Experimentally, unstrained Si3N4 (γ, Fd-3m) has a density of 4 g/cm³. At the r²SCAN level, gamma-silicon nitride (Fd-3m) (+0.75% isotropic strain within the (001) plane) shows a density of 3.995 g/cc, an avg. NN distance r_NN of 1.806 Å, a shortest center-to-vertex distance in the Si coordination polyhedron of 1.780 Å, a d_max from Si to its first coordination shell of 1.888 Å and a strain perpendicular to the (001) plane of -0.528 %.
When unstrained ZrOS (P213) is measured, the volume is 15.40 Å³/atom (diffraction). According to LDA, tetragonal ZrOS (P4/nmm) (+1.5% biaxial strain in the (001) plane) has a mean atomic volume of 13.4 A^3/atom.
Measurements on unstrained TiN (rock-salt (B1), Fm-3m) find a band gap of 0 eV (a metal, no gap). According to LDA, rock-salt titanium mononitride (Fm-3m) (-2% isotropic strain within the (001) plane) has a theoretical energy band gap of 0.00 eV.
At the r²SCAN level, Nb2TaN3 (P-3m1) (at a pressure of 5 GPa) shows an a of 3.108 Å, a cell length c of 7.582 Å, a density of 10.70 g/cc, an avg. NN distance r_NN of 2.184 Å, a shortest center-to-vertex distance in the Nb coordination polyhedron of 2.202 Å and a d_max from Nb to its first coordination shell of 2.216 Å.
According to PBEsol, Ni2Ge (dinickel germanide) (P6_3/mmc) has a mean atomic volume of 11.4 A^3/atom.
In experiments on In0.5Ga0.5P (alloy, F-43m), the electron mass is 0.092 m_e (film, optically detected cyclotron resonance). At the PBE level, ordered In0.5Ga0.5P (P3m1) (+4.5% isotropic strain within the (0001) plane) (remark: doubtful: the gap is so narrow that the bands may be inverted) shows an electron effective mass m* of 0.14 m0.
At the PBEsol level, VBiO3 (R3m) shows a mean atomic volume of 12.2 A^3/atom.
At the LAK level, Sn2LaLiO6 (Pmm2) (remark: doubtful: it includes the strain energy of another functional's geometry) shows an E_form of -2.44 eV per atom.
At the SevenNet-l3i5 (machine-learned potential) level, GeCdZn4O6 (Cm) shows a min. optical phonon freq. at Γ (imag. as negative) of 53.27 cm⁻¹.
According to PBEsol, NiPd3FeMn3 (Imm2) (+3% uniaxial deformation along [100]) (remark: not the ground state) has a theoretical energy band gap of 0.00 eV.
According to PBE, Al2PAs (Cm) (+0.8% biaxial strain in the (001) plane) has a hole effective mass m_h* harmonically averaged over directions of 0.298 m0, a strain-induced change in total energy of 1.424 meV/atom and an average in-plane normal stress (+ tensile, − compressive) of 1.304 GPa.
As measured, Sb2Te3 (R-3m) has a bulk modulus of 40 GPa (equation of state with B' = 4.0). At the PBE+D3(BJ) level, Sb2Te3 (R-3m) shows a B_0 of 40 GPa.
At the LDA level, Fe2PtPdNi8 (Pm) (remark: doubtful: it includes the strain energy of another functional's geometry) shows an E_form of 0.01 eV per atom.
According to PBEsol, AlMg10As (Amm2) (-1.2% uniaxial deformation along [010]) has a d_max from Mg to its first coordination shell of 3.268 Å and an average lateral strain of 0.242 %.
At the GW (G₀W₀@PBE) level, OsPAs (Pmn2_1) (at a pressure of 8 GPa) shows a theoretical energy band gap of 1.04 eV.
At the r2SCAN+D3(BJ) level, HgZnCd4Te6 (Pm) (uniaxial [010] strain of +2.25%, laterally clamped) shows a theoretical energy band gap of 0.79 eV.
According to HSE06@PBE, Al3PAs2 (I-4m2) has a theoretical minimum vertical band gap of 2.534 eV.
In the lab, unstrained CsPbBr3 (Pnma) shows a volume of 39.83 Å³/atom (diffraction). According to PBEsol, orthorhombic cesium lead tribromide (Pnma) (-1.2% isotropic strain within the (001) plane) has a mean atomic volume of 36.1 A^3/atom.
At the MACE-MPA-0 (machine-learned potential) level, Hf2LaKO6 (I-42m) shows a mean atomic volume of 13.8 A^3/atom.
At the PBEsol level, TaTiSiGe (Pmmm) ((001)-plane biaxial strain: -4.5%, cell clamped out of plane) shows an avg. NN distance r_NN of 2.520 Å, a shortest center-to-vertex distance in the Si coordination polyhedron of 2.503 Å and a d_max from Si to its first coordination shell of 2.932 Å.
According to PET-OMat-S (machine-learned potential), CoCaF4 (Cmmm) has a G_H of 28.79 GPa and an E_VRH of 77.03 GPa.
At the PW91 level, a two-dimensional crystal of VTe2 (vanadium ditelluride) shows a near-Fermi-level density of states (DOS, window half-width ≈ 0.4 eV) of 0.773 states/eV per atom and a highest spin moment of any atom of 0.001 Bohr magnetons.
In experiments on Bi2Te2Se (R-3m), the highest zone-centre phonon is 155 cm⁻¹ (at 10 K, by Raman scattering, on a single crystal). At the PBE+D3(BJ) level, Bi2Te2Se (R-3m) (-4.5% biaxial strain in the (0001) plane) (remark: without LO-TO splitting) shows a highest phonon wavenumber at q = 0 (without LO–TO splitting) of 162 cm⁻¹.
According to PBEsol, MoZrS5 (I4mm) (at a pressure of 2 GPa) has an a of 6.423 Å, a cell length c of 11.27 Å, a density of 2.482 g/cc, an avg. NN distance r_NN of 2.253 Å, a shortest center-to-vertex distance in the S coordination polyhedron of 2.173 Å and a d_max from S to its first coordination shell of 2.409 Å.
According to PET-OMat-S (machine-learned potential), Sn3CuAu2 (P-3m1) (uniaxial [1-100] strain of +2%, laterally clamped) has a strain-induced change in total energy of 2.756 meV/atom and a σ (uniaxial, tension positive) of 1.908 GPa.
At the PBE level, ordered Sr0.5Ca0.5FeO2 (I4/mmm) shows a mean atomic volume of 12.8 A^3/atom.
In the lab, BaO (Fm-3m) shows a shear modulus of 36.7 GPa (rock salt, 280 K, adiabatic, Hill average of single-crystal constants, ultrasonic pulse), a C11 of 126.1 GPa (experimental value quoted from Madelung's handbook), a C12 of 48.1 GPa (single crystal, 293 K, ultrasonic) and a C44 of 34 GPa (NaCl structure). According to rSCAN, rock-salt barium monoxide has a G_H of 39.35 GPa, an E_VRH of 100.7 GPa, an elastic stiffness constant C11 of 137.3 GPa, an elastic stiffness constant C12 of 45.21 GPa and an elastic stiffness constant C44 of 35.41 GPa.
At the r2SCAN+D3(BJ) level, Au2ScGaSe4 (P-3m1) shows an electron effective mass m* of 0.13 m0.
At the PBE+D3(BJ) level, ZnSiN2 (zinc silicon nitride) (P-6m2) shows a mean atomic volume of 11.5 A^3/atom.
According to PBE, ordered Hf0.5Ti0.5NbO4 (Cmm2) has a net magnetization of 0.15 Bohr magnetons per atom.
At the RPBE level, SrCaIrO4 (I4mm) (remark: doubtful: it includes the strain energy of another functional's geometry) shows an E_form of -1.75 eV per atom.
At the LDA level, SnPd2Lu2 (P4/mbm) shows a near-Fermi-level density of states (DOS, window half-width ≈ 0.2 eV) of 0.511 states/eV per atom.